Formula & Symmetry & Case & Functional & Remark & Volume [Å³/atom] & lab value \\
\hline
LuTaO$_4$ & Pnc2 & - & PBEsol & doubtful & 12 & LuTaO4 (P2/c): volume 11.92 Å³/atom (diffraction) \\
α-GeTe & R3m & -2% biaxial strain in the (0001) plane & LDA & - & 25 & unstrained GeTe (Fm-3m): volume 27.16 Å³/atom (diffraction) \\
MoSSe & P6$_3$mc & - & GFN1-xTB (tight binding) & doubtful: it relaxed to a cell whose proportions differ from the given one's by over 8% & 19 & - \\
SnSi$_4$C$_5$ & R3m & - & SevenNet-l3i5 (machine-learned potential) & - & 12 & - \\
lanarkite-type Pb$_2$MoO$_5$ & - & - & r²SCAN & - & 17 & volume 16.98 Å³/atom (diffraction) \\
Pd$_2$GeSi$_2$ & I4/mmm & - & PBEsol & - & 16 & - \\
RuFe & R$\bar{3}$m & - & PBEsol & not the ground state & 12 & - \\
1T-HfSe$_2$ & - & - & rev-vdW-DF2 & - & 25 & - \\
KCeTiO$_4$ & P4/nmm & - & MACE-MPA-0 (machine-learned potential) & - & 15 & - \\
Ca2PdO2Cl2 & I4/mmm & - & SevenNet-0 (machine-learned potential) & - & 17 & - \\
AgIn & Pm$\bar{3}$m & - & SCAN & - & 20 & - \\
γ-Si$_3$N$_4$ & Fd$\bar{3}$m & - & PBE+D3(BJ) & - & 8 & Si3N4 (P63/m): volume 10.40 Å³/atom (295 K, diffraction) \\
Ge$_2$SSe & R$\bar{3}$m & - & PET-MAD-S 1.6 (machine-learned potential) & - & 21 & - \\
Ti$_2$Si$_3$C$_5$ & R3m & - & r²SCAN & - & 11 & - \\
YInN$_2$ & P4/mmm & - & PBEsol & - & 13 & - \\
B2 TiZn & - & - & PBE & - & 16 & - \\